GdFe2Ge2 [I4/mmm] by DFT-r2SCAN => calculated density 8.14 g/cm³, formation energy ΔEcp relative to the most competing phases -22 meV atom⁻¹, cohesive energy per atom 4.67 eV per atom, electronic DOS g(EF) 0.34 per eV per atom
(20-21) 4H-barium manganite surface by r2SCAN+U => specific surface energy 1.13 J m⁻²
Ho2Ti2O7 [Fd-3m] by PBE0 => optical dielectric constant 4.87, minimum optical phonon frequency at q = 0 12 1/cm, highest phonon frequency at Γ with the non-analytical term correction 807 1/cm
Cd4Se3S [Pmn21], As_Se by the study of a defect (r2SCAN+rVV10, against HSE06's band edges, with one trapped carrier's self-interaction removed) => defect formation energy (DFE) with EF at the center of the band gap, under defect-favoring growth conditions 1.03 eV
(1 0 4) TiCu3 surface [P4/nmm] by DFT-r2SCAN => work function φ 4.41 eV
MnCrSeO6 [P21212] by harmonic phonons (r2SCAN+U+rVV10, with PBEsol+U's Born charges) => softest zone-centre optic mode frequency (r²SCAN+U, negative when imaginary) -191 1/cm, ω_max(Γ) (r2SCAN+U, no LO-TO splitting) 1030 1/cm, lowest vibrational frequency among modes that double the unit cell (r2SCAN with Hubbard U, negative for an unstable mode) -192 1/cm, imaginary soft-mode frequency from r2SCAN with a Hubbard U correction (most negative value, 0 if none) -192 1/cm, highest lattice vibrational frequency from r2SCAN with a Hubbard U correction 1042 1/cm
alpha-NaVO2 by DFT-r2SCAN => theoretical energy gap 0.51 eV
CdBeTe2 [Pna21] by r2SCAN+rVV10 => mean atomic volume 27.8 A^3/atom
Sr4TiN4 [P-1], neutral V_N, N-rich by DFT-r2SCAN => formation energy E_f 2.91 eV
ZnSc2O4 [Fd-3m] by derived from the study of a defect (r2SCAN, against HSE06's band edges), and from the study of self-trapping (r2SCAN, with the carrier's self-interaction removed) => energy change on substituting a proton for a hole -1.52 eV
Ti6ON2 [P-31m] by r2SCAN+rVV10 => magnetic moment 0.00 Bohr magnetons per atom
Cd5Te4S [R3m], start: r²SCAN by G₀W₀@r2SCAN => minimum direct G0W0 band gap (r2SCAN starting point) 1.35 eV, lowest direct bandgap relative to the fundamental bandgap (one-shot GW from r2SCAN) 0.00 eV
Ta2MoS6 [Cm] by r2SCAN+rVV10 => mean atomic volume 19.0 A^3/atom
Nb2Mn3Al [P63/mmc], no spin by DFT-r2SCAN => calculated density 7.72 g/cm³, cohesive energy per atom 4.37 eV per atom, electronic DOS g(EF) 1.218 per eV per atom
(1 0 -1) AgTe2 surface [C2/m] by r2SCAN+rVV10 => specific surface energy 0.40 J m⁻²
AgMgF3 [R-3c] by a hybrid's calculation of manganese's light (HSE06 ΔSCF on r2SCAN+U's structure, scaled to measurement) => Eem(Mn²⁺) 2.072 eV
HfSiTe4 [Cmc21] by rev-vdW-DF2 => ΔEf -0.42 eV per atom
LaPd2Ga [Pnma] by DFT-PBEsol => shear modulus G 34 GPa, Young's modulus 92 GPa
Ba6Sc2Al4O15 [P2/c] by DFT-r2SCAN => mean atomic volume 15.0 A^3/atom
In3AlP4 [P-43m] by HSE06 with spin-orbit coupling where it matters, at 300 K => HSE06 hole DOS mass 1.28 m_0
SmMgIn [P-62m] by DFT-HSE06 (remark: 4f levels left out) => theoretical energy gap 0.00 eV
Fe5Co3 [Im-3m] by RPBE (remark: on (110)) => EDL capacitance calculated with the RPBE functional 23.1 μF/cm², DFT-RPBE potential of zero charge (pzc) -0.18 V
LaFeGe [P-1], face: (0 0 1) by DFT-r2SCAN => surface energy of the most stable (001) termination 0.72 J m⁻², work function Φ of the (001) surface (lowest-energy termination) 2.63 eV
(0 0 1) SrPd2Si2 surface [I4/mmm] by DFT-r2SCAN => work function φ 1.62 eV